Simulation summary

Calculations on AlBP2 (P-4m2) with PBEsol on HSE06 bands with spin–orbit coupling yield a hole mobility at 300 K (along the stress) of 473.2 cm²/(V s). Calculations on Li5CuO4 (C2/m) ((100) in-plane biaxial strain of -1%) with MACE-MPA-0 (machine-learned potential) (remark: without LO-TO splitting) yield a highest zone-center phonon frequency of 590 cm⁻¹. Calculations on ordered LiBeP0.5As0.5 (P-6m2) with rSCAN yield a formation energy of -0.6 eV per atom. With r²SCAN+D3(BJ), we obtain for Nb3Te2 (I4/mmm) a volume of 22 Å³ per atom. Calculations on Sn3Si2Ge2C3 (Cm) with LDA (remark: doubtful) yield an energy of mixing from Sn3Si4C3 and Sn3Ge4C3 in the Cm structure of 18.24 meV/atom. Calculations on Sc2ZrGaC (P4/mmm) (at the lattice parameters of Sc2TiGaC) with PBEsol yield a density of states within about 0.2 eV of the Fermi level of 0.381 states/eV per atom. With HSE06, we obtain for BaSrBiVO6 (R3) a calculated smallest direct gap of 3.184 eV. Calculations on delafossite YCuO2 (R-3m) (+1.6% biaxial strain in the (0001) plane) with B3LYP yield a calculated band gap of 4.4 eV. In experiments on unstrained YCuO2 (phase not stated), the optical gap is 3.5 eV. With PBEsol, we obtain for ordered Sc2P0.5As0.5Bi (P2/m) a bulk modulus of 80 GPa. Calculations on CdZn2Se2Te (P3m1) with HSE12s yield a calculated smallest direct gap of 0.837 eV. Calculations on EuCuGe3 (I4mm) with PBEsol yield a density of states within about 0.2 eV of the Fermi level of 0.439 states/eV per atom, a spin polarisation near the Fermi level of 48.92 % and a largest spin moment on one atom of 6.803 μB. With PBEsol, we obtain for BaCaCdS3 (Cmcm) a formation energy of -1.6 eV per atom. With PET-OMAD-S (machine-learned potential), we obtain for rock-salt SrSe (Fm-3m) a volume of 30 Å³ per atom. In experiments on SrSe (Fm-3m), the volume is 30.23 Å³/atom (diffraction). With SevenNet-0 (machine-learned potential), we obtain for L21 TaCo2Al ([110] axis strained by -2.25%, remaining dimensions unchanged) (remark: without LO-TO splitting) a highest zone-center phonon frequency of 252 cm⁻¹. Calculations on MgAgAuGeS4 (I-4) with RS-DDH+SOC yield a calculated band gap of 1.8 eV. With r²SCAN, we obtain for Rb2TlInBr4 (P2/m) (remark: doubtful) a hole mass (harmonic mean over directions) of 2.359 m_e.